| crystal | symmetry | system | experiment | method | remark | result |
|---|---|---|---|---|---|---|
| W2S3Se | Cm | at 1 GPa | - | LDA | - | calculated bandgap 0.76 eV |
| Mg2SnSiO6 | R3 | - | - | SevenNet-0+D3(BJ) (machine-learned potential) | without LO-TO splitting | highest-frequency Γ mode without LO–TO splitting 692 1/cm |
| AgBP2S6 | - | two-dimensional (2D) nanosheet, biaxial in-plane strain ε = +1.5% | - | r2SCAN+rVV10 | - | calculated bandgap 1.49 eV |
| Al2GaInO6 | R3 | biaxial ε_∥ = -1.2%, (10-10) plane | - | LDA | doubtful | directionally averaged hole effective mass (harmonic mean) 1.687 m₀ |
| NbLaO4 | Cmmm | - | NbLaO4 (C2/c): volume = 13.95 Å³/atom (diffraction) | SevenNet-l3i5 (machine-learned potential) | - | V/N 15.2 Å³/atom |
| Sc4Al3N7 | R-3m | -1.5% biaxial strain in the (0001) plane | - | r2SCAN | - | directionally averaged hole effective mass (harmonic mean) 0.463 m₀; E(ε) − E(0) 8.661 meV per atom; half-trace of the in-plane stress tensor (compression negative) -9.085 GPa |
| CdK2Se2O6 | R-3m | - | - | revTPSS | - | calculated smallest direct gap 4.217 eV |
| AgCo | P-6m2 | spin-restricted | - | PBE | doubtful | DOS near E_F (about ±0.4 eV) 2.063 states/eV per atom |
| Ru2LaKO6 | Amm2 | - | - | PBEsol | - | V/N 12.0 Å³/atom |
| MgBeZn2S4 | R3m | -1.2% uniaxial strain along [1-100] | - | PBEsol | - | directionally averaged hole effective mass (harmonic mean) 0.518 m₀ |
| Ge4InBi3Te10 | Pm | - | - | LAK | doubtful: the gap is so narrow that the bands may be inverted | directionally averaged hole effective mass (harmonic mean) 0.174 m₀ |
| TaAlO4 | Cmc21 | biaxial ε_∥ = +0.75%, (001) plane | unstrained TaAlO4 (alumotantite, Pbcn): density = 7.47 g/cm³ | PBEsol | - | a 3.646 angstrom; lattice constant b 16.05 angstrom; cell length c 4.890 angstrom; crystallographic density D_x 6.310 g/cc; average nearest-neighbor distance 1.841 angstrom; shortest bond length from Ta to its first coordination sphere 1.818 angstrom |
| MgCd2HgTe4 | Pm | - | - | PBEsol | - | V/N 34.1 Å³/atom |
| Mn2K2RbF7 | I4/mmm | biaxial ε_∥ = +1%, (001) plane | - | PBE | not the ground state | effective mass of electrons 0.52 m₀ |
| MoW2S4Se2 | - | two-dimensional (2D) nanosheet, biaxial in-plane strain ε = +1.5% | - | r2SCAN | doubtful | ionization energy 6.01 eV |
| CoS | P63/mmc | under an applied pressure of 2 GPa | CoS (P63/mmc) at ambient pressure: volume = 12.66 Å³/atom (diffraction) | PET-OMat-S (machine-learned potential) | - | V/N 12.4 Å³/atom |